Computed values

When cubic Zn6SnO8 (Fm-3m, cubic) is calculated with SevenNet-l3i5 (machine-learned potential), the lowest optical phonon frequency at Γ (imaginary shown as negative) is 31.19 1/cm.
When hexagonal zinc sulfide (ZnS) (P6_3/mmc, hexagonal) is calculated with mBJ, the computed E_gap is 1.98 eV. Experimentally, ZnS (phase not stated) has a band gap of 3.6 eV (300 K).
When tetragonal ordered HgS0.2Se0.8 (I-4m2, tetragonal) is calculated with Stillinger-Weber (force field), the lowest optical phonon frequency at Γ (imaginary shown as negative) is 35.99 1/cm.
We ran GGA-PBE on MnFeNi6 (P4/mmm) (+1% biaxial strain in the (100) plane) and found that its c-axis lattice parameter is 7.181 Å, its D_calc is 8.465 g/cm³, its average nearest-neighbor distance ⟨d_NN⟩ is 2.498 Å, its shortest bond length from Mn to its first coordination sphere is 2.515 Å and its maximum distance from Mn to its first-shell neighbors is 2.560 Å.
We ran PET-MAD-S 1.6 (machine-learned potential) on rhombohedral SnPbSe2 (R-3m, rhombohedral) (-2.4% biaxial strain in the (10-10) plane) and found that its atomic volume is 27.9 A^3/atom.
When trigonal LiCoGaF6 (P321, trigonal) is calculated with PBE+U, the lattice constant a is 8.700 Å and the c-axis lattice parameter is 4.629 Å.
When geversite (platinum diantimonide) (+2% biaxial strain in the (001) plane) is calculated with GGA-PBE, the density of states within about 0.4 eV of the Fermi energy is 0.240 states/eV per atom, the E_strain is 13.12 meV/atom and the avg. in-plane stress (+ = tension) is 4.216 GPa.
We ran GGA-PBE on hexagonal ordered Li3P0.5As0.5 (P-6m2, hexagonal) and found that its atomic volume is 15.3 A^3/atom.
When monoclinic ordered WSe1.5S0.5 (Cm, monoclinic) is calculated with r2SCAN+D3(BJ), the atomic volume is 20.0 A^3/atom.
We ran r2SCAN+rVV10 on SnPtS4 (P-3m1) and found that its E_form is -0.55 eV/atom.
We ran vdW-DF-C09 on rhombohedral Si7C3Ge4 (R3m, rhombohedral) and found that its E_form is 0.32 eV/atom.
We ran GGA-PBEsol on orthorhombic Ti2Mo2CN (Imm2, orthorhombic) (-1.6% biaxial strain in the (100) plane) and found that its atomic volume is 12.0 A^3/atom.
When PtBrCl (Cc) (+1.5% biaxial strain in the (010) plane, other dimensions held) is calculated with rev-vdW-DF2, the average nearest-neighbor distance ⟨d_NN⟩ is 2.379 Å, the shortest bond length from Br to its first coordination sphere is 2.440 Å and the maximum distance from Br to its first-shell neighbors is 2.441 Å.
We ran HSE06 hybrid DFT on a nanosheet of cadmium selenide (CdSe) and found that its computed lowest direct bandgap is 2.583 eV.
When LaAgOS (I-4m2) is calculated with PET-MAD-S 1.6 (machine-learned potential), the atomic volume is 20.3 A^3/atom. In experiments on LaAgOS (P4/nmm), the volume is 18.53 Å³/atom (diffraction).
We ran GGA-PBEsol on orthorhombic KRbAu2O4 (Amm2, orthorhombic) (remark: doubtful) and found that its m_h* (harmonic average over directions) is 2.123 mₑ.
When tetragonal ordered Hg0.75Zn0.25Te (P-4m2, tetragonal) (-1.2% biaxial strain in the (001) plane) is calculated with DFT-LDA (remark: without LO-TO splitting), the highest-frequency Γ mode without LO–TO splitting is 182 1/cm.
When tetragonal Ti2PtCu (P4/mmm, tetragonal) is calculated with PET-OMat-S (machine-learned potential), the elastic tensor component C44 is 60.51 GPa and the Poisson's ratio ν_H in the Hill approximation is 0.403.
We ran GGA-PBE on TiNbCN (P4/mmm) and found that its E_form is -1.08 eV/atom.
When Ga5AlN6 (Cm) is calculated with revPBE, the m_h* (harmonic average over directions) is 0.434 mₑ.
When a nanosheet of aluminum monotelluride (AlTe) is calculated with LAK, the ionization potential (IP) is 4.95 eV.
When SnMgS2 (I4mm) is calculated with PBE+D3(BJ), the m_h* (harmonic average over directions) is 0.338 mₑ, the G_H is 19.65 GPa, the polycrystalline Young's modulus (Hill) is 52.76 GPa and the Poisson's ratio ν_H in the Hill approximation is 0.343.
When tetragonal NaLaMo2O8 (I-4, tetragonal) (at 4 GPa) is calculated with HSE06@PBE, the computed E_gap is 5.29 eV.
We ran r2SCAN+rVV10 on tetragonal PbCdSe2 (P4mm, tetragonal) and found that its density of states within about 0.2 eV of the Fermi energy is 0.118 states/eV per atom.
We ran PET-OMAD-S+D3(BJ) (machine-learned potential) on monoclinic AlB4N3As2 (Cm, monoclinic) (at 4 GPa) and found that its atomic volume is 11.5 A^3/atom.
We ran GGA-PBE on AuScSTe (R3m) and found that its atomic volume is 27.9 A^3/atom.
We ran r2SCAN meta-GGA on trigonal V4CN3 (P3m1, trigonal) and found that its lattice constant a is 3.040 Å, its c-axis lattice parameter is 10.80 Å, its D_calc is 4.950 g/cm³, its average nearest-neighbor distance ⟨d_NN⟩ is 1.884 Å, its shortest bond length from N to its first coordination sphere is 1.863 Å and its maximum distance from N to its first-shell neighbors is 1.944 Å.
We ran GGA-PBEsol on omega-phase titanium and found that its density of states within about 0.2 eV of the Fermi energy is 0.935 states/eV per atom and its mean carrier speed at the Fermi energy is 2.155 10⁵ m/s.
When tetragonal PbMgSSe (P4/mmm, tetragonal) is calculated with PET-OMat-S (machine-learned potential), the lowest optical phonon frequency at Γ (imaginary shown as negative) is -152.0 1/cm.
When In4N3Sb (Pmm2) (on the lattice of In4N3As) is calculated with r2SCAN meta-GGA, the average nearest-neighbor distance ⟨d_NN⟩ is 2.230 Å and the average distance from the Sb site to its 4 nearest neighbors is 2.706 Å.
We ran PET-OMAD-S (machine-learned potential) on chalcopyrite copper gallium telluride (-0.8% biaxial strain in the (001) plane) (remark: without LO-TO splitting) and found that its highest-frequency Γ mode without LO–TO splitting is 204 1/cm.
When cubic Laves phase yttrium dialuminide is calculated with DFT-LDA, the Poisson's ratio ν_H in the Hill approximation is 0.193, the polycrystalline longitudinal sound velocity is 6.552 km s⁻¹, the transverse wave speed c_T in a polycrystalline solid is 4.040 km s⁻¹ and the Debye temperature from elastic constants is 496.4 K. Experiment gives it a Debye temperature of 473 K (MgCu2 type, calorimetric, specific heat).